Computed values

TiSb₂(101) surface (I4/mcm, #140), 4.3 Å film / DFT-PBEsol / mean density of states in a window of roughly ±0.2 eV centred on EF: 0.940 states/eV per atom
PbAl₂O₄ (Ama2, #40) / SevenNet-0+D3(BJ) (machine-learned potential) / heat of formation: -2.56 eV per atom
TiSnS₄ (C2/m, #12), 2D sheet, 1 layer / DFT (LDA) (remark: doubtful) / vacuum work function: 6.51 eV
Ni₆GeAl (P4/mmm, #123) / DFT-PBE / a-axis lattice constant: 3.572 Å / c-axis lattice parameter: 7.149 Å / density: 8.222 g/cm^3 / mean distance to the closest neighbouring atom: 2.526 Å / average distance from Al to its 12 nearest neighbors: 2.527 Å
α-Pt₂Si / DFT-PBEsol / atomic volume: 15.3 Å^3/atom [measured: volume = 15.49 Å³/atom (diffraction)]
MgZnO₂ (Pmc2₁, #26), neutral missing O atom (site 2 of 2), 32-atom cell / DFT-r2SCAN / mean outward displacement of first-shell atoms from the defect site: -0.119 Å / largest atomic shift in the host crystal: 0.299 Å
Ga₅As₃Sb₂ (Cm, #8) / DFT-PBE / heat of formation: -0.26 eV per atom
wurtzite HgSe(11-20) surface, 10.9 Å film / Stillinger-Weber (force field) / surface energy γ: 0.53 J/m^2
NbAs(110) surface (I4₁md, #109), 3.6 Å film / DFT-PBEsol / calculated energy band gap: 0.00 eV [measured: bulk NbAs (I41md): band gap = 0 eV (a metal, no gap)]
TaSiC2 (P3m1), Ga substituting for Si (site 2 of 3), 1 in 12 / DFT-r2SCAN / substitution energy: 1.40 eV
TiWAlSn₃ (Cc, #9) / revTPSS (remark: doubtful: it includes the strain energy of another functional's geometry) / heat of formation: -0.09 eV per atom
MnP-type PdSi (Pnma), (010) surface, 3.5 Å film / rev-vdW-DF2 / vacuum work function: 4.68 eV